[rev-vdW-DF2] orthorhombic ordered VS0.5Se1.5 (Pmm2, #25), on the lattice of Mo2SSe3: calculated Eg = 0.00 eV
[HSE06] triclinic Zn2HgBeTe2Se2 (P1, #1): calculated Eg = 1.88 eV
[HSE06] tetragonal SnMg2SiN4 (I-42m, #121): calculated Eg = 2.75 eV
[HSE06] orthorhombic Pt4Zr2HfGe4 (Immm, #71), at 2 GPa: calculated Eg = 0.00 eV
[PBEsol] tetragonal Ga2Ir4Sr4SiGe (I4mm, #107), +2.4% uniaxial strain along [100]: calculated Eg = 0.00 eV
[HSE06] trigonal In6N4PAs (P3m1, #156), -1% biaxial strain in the (0001) plane: calculated Eg = 0.00 eV
[HSE03] orthorhombic PtZnRh6 (Cmmm, #65): calculated Eg = 0.00 eV
[r²SCAN] orthorhombic CuCoIr4Ru2 (C222, #21): calculated Eg = 0.00 eV
[HSE06] rhombohedral FeIn2BiO6 (R3, #146) (remark: not the ground state; doubtful: two programs disagree under PBEsol): calculated Eg = 2.66 eV
[evGW@r²SCAN] Ca2MnBr6 (R-3): calculated Eg = 6.81 eV
[PBEsol+DMFT] cubic ZnMo3 (Pm-3n, #223): calculated Eg = 0.00 eV
[HSE06] vacancy-ordered double perovskite Rb2SeBr6 (Fm-3m, #225), at 2 GPa: calculated Eg = 2.34 eV
[HSE06] orthorhombic Hg3MgS2Se2 (Fmm2, #42), on the lattice of MgCd3S2Se2: calculated Eg = 1.04 eV
[r²SCAN] SrAg4Sb4 (I4/m): calculated Eg = 0.00 eV
[HSE06] tetragonal Zn2GeSiAs4 (I-42m, #121): calculated Eg = 0.46 eV
[evGW0@r²SCAN] Ga4AlInN6 (Cmmm), +1.6% uniaxial strain along [001], other dimensions held: calculated Eg = 1.23 eV
[SCAN] rhombohedral Al4B3P3As4 (R3m, #160), +1.5% uniaxial strain along [0001], other dimensions held: calculated Eg = 0.72 eV
[HSE06] GaAl6NAs6 (Cm), -1.2% uniaxial strain along [100]: calculated Eg = 1.11 eV
[r²SCAN+SOC] hexagonal SnY2C (P63/mmc, #194): calculated Eg = 0.00 eV
[LDA (VWN)] delafossite CuScO2 (R-3m, #166): calculated Eg = 2.23 eV; vs experiment: optical gap 3.88 eV (3-layer polytype, powder, UV-vis absorption spectra)
[HSE06] orthorhombic PtSrH4 (Immm, #71), +3.38% shear strain between [001] and [100]: calculated Eg = 2.48 eV
[PBEsol] monoclinic LuSrF5 (C2/c, #15): calculated Eg = 6.69 eV
[HSE06] delafossite CuGaO2 (R-3m): calculated Eg = 2.43 eV; vs experiment: band gap 2.55 eV (powder, optical absorption)
[sX-LDA] stannite Cu2HgGeS4 (I-42m), +2% uniaxial strain along [100]: calculated Eg = 1.21 eV; vs experiment: unstrained Cu2HgGeS4 (high-temperature orthorhombic, Pmn21): band gap 1.6 eV